Within DFT-r2SCAN, V3B4 in Immm (-1% uniaxial strain along [100]) is found to have a volume of 8.4 Å³ per atom. Experimentally, unstrained V3B4 (Immm) has a volume of 8.52 Å³/atom (diffraction).

orthorhombic LiAgO2 (lithium silver oxide) in Pmna (lattice fixed to that of PdAgO2) was studied in DFT (LDA) (remark: doubtful: the gap is so narrow that the bands may be crossed or inverted), where its theoretical band gap equals 0.11 eV.

Within DFT (LDA), tetragonal NbFeNiSi2 (niobium iron nickel silicide) in I-4m2 is found to have a density of states within about 0.2 eV of the Fermi level of 0.590 states/eV per atom.

cubic intermetallic TaPtAl in F-43m was studied in PBEsol on HSE06 bands + spin-orbit coupling, where its electron mobility at 300 K (mean over directions) equals 1028 cm²/(V s), its electron mobility at 300 K (along the stress) equals 1028 cm²/(V s), its electron mobility at 300 K (across the stress, on average) equals 1028 cm²/(V s), its hole mobility at 300 K (mean over directions) equals 272.1 cm²/(V s), its hole mobility at 300 K (along the stress) equals 272.1 cm²/(V s) and its hole mobility at 300 K (across the stress, on average) equals 272.1 cm²/(V s).

HfSSe in Pnma was studied in DFT-HSE06, where its volume equals 21.4 Å³ per atom.

monoclinic HfBaSb2O8 in C2/m (lattice fixed to that of BaHfAs2O8) was studied in DFT-PBEsol (remark: doubtful: two programs disagree under PBEsol), where its theoretical smallest direct gap equals 2.342 eV.

Within DFT-r2SCAN, trigonal Zn2BeSe2Te in P3m1 is found to have a volume of 22.7 Å³ per atom.

VPt3 in Fmmm was studied in DFT-PBEsol, where its volume equals 14.4 Å³ per atom. As measured, VPt3 (Pm-3m) has a volume of 14.59 Å³/atom (diffraction).

monoclinic LuTaS4 (lutetium tantalum sulfide) in C2/c (+1.5% uniaxial deformation along [001], cell otherwise fixed) was studied in DFT-HSE06, where its mean distance to the nearest neighbour equals 2.430 Å, its shortest distance from Lu to its first shell of neighbours equals 2.689 Å and its longest distance from Lu to its first shell of neighbours equals 2.877 Å.

tetragonal ZrHfGe2O8 in I-4m2 was studied in DFT-PBEsol, where its elastic constant C13 equals 142.8 GPa, its elastic constant C33 equals 446.8 GPa, its elastic constant C44 equals 88.13 GPa, its Poisson's ratio (Hill average) equals 0.317, its longitudinal speed of sound in a polycrystal equals 7.103 km/s and its transverse speed of sound in a polycrystal equals 3.676 km/s.

Within r²SCAN+D4, monoclinic ZnMgCdSSe2 in Cc is found to have a hole mass (harmonic mean over directions) of 0.412 m_e and an energy of mixing from CdZn2SSe2 and CdMg2SSe2 in the Imm2 structure of 5.484 meV/atom.

Within rVV10, MnC2N2SeS in Cm (remark: not the ground state) is found to have a lowest optical phonon at the zone centre (negative if imaginary) of 42.17 cm⁻¹.

Within DFT-PBEsol, cubic Au3TaSe4 (gold tantalum selenide) in P-43m (remark: doubtful: two programs disagree under PBEsol) is found to have a mean electron mass of 0.17 electron masses.

Within MACE-MPA-0+D3(BJ) (machine-learned potential), LaSbAs2O8 in I-4 is found to have a highest zone-centre vibration of the computed cell of 773.2 cm⁻¹.

rhombohedral CsN3 (cesium nitride) in R-3m was studied in DD-PBE0, where its theoretical band gap equals 7.11 eV.

trigonal TiSnS4 (titanium tin sulfide) in P3m1 was studied in DFT (LDA) (remark: doubtful: it includes the strain energy of another functional's geometry), where its energy of formation equals -0.94 eV per atom.

Within MACE-MPA-0+D3(BJ) (machine-learned potential), ilmenite-type PbCaO3 is found to have an energy of formation of -2.03 eV per atom.

Within DFT-HSE06, CaAg4P2 in Cmmm (+1.6% biaxial strain in the (001) plane, other dimensions held) is found to have a theoretical band gap of 0.00 eV.

FrRb2TaO4 in I-42m was studied in DFT-PBEsol (remark: without LO-TO splitting), where its top optical phonon equals 817 cm⁻¹.

trigonal Ge3S4Te2 in P-3m1 was studied in rVV10, where its density equals 4.734 g/cm³, its mean distance to the nearest neighbour equals 2.626 Å, its lattice constant a equals 3.528 Å, its lattice constant c equals 19.56 Å and its mean distance from the Ge site to its first shell of neighbours equals 2.463 Å.

tetragonal CaIrRuGe2 (calcium iridium ruthenium germanide) in I-4m2 (lattice fixed to that of CaCoRuGe2) was studied in DFT-PBEsol (remark: without LO-TO splitting), where its top optical phonon equals 292 cm⁻¹.

Within DFT-PBEsol, hexagonal intermetallic Mg2Al in P6_3/mmc is found to have a density of states within about 0.2 eV of the Fermi level of 0.425 states/eV per atom, a Drude plasma energy (mean over directions) of 8.356 eV, a Drude plasma energy (in the basal plane) of 8.168 eV, a Drude plasma energy (along c) of 8.720 eV, a resistivity times mean free path, ρλ (mean over directions) of 8.422 10⁻¹⁶ Ω m² and a resistivity times mean free path, ρλ (in the basal plane) of 8.751 10⁻¹⁶ Ω m².

monoclinic LiYCl4 (lithium yttrium chloride) in C2/m (uniaxially strained by +1% along [010]) was studied in r²SCAN+D3(BJ), where its energy relative to the unstrained cell equals 0.387 meV/atom and its uniaxial stress, positive in tension equals 0.496 GPa.

Within WC, MnP in Cmcm is found to have a density of states within about 0.2 eV of the Fermi level of 0.757 states/eV per atom and a mean Fermi velocity of 1.853 10⁵ m/s.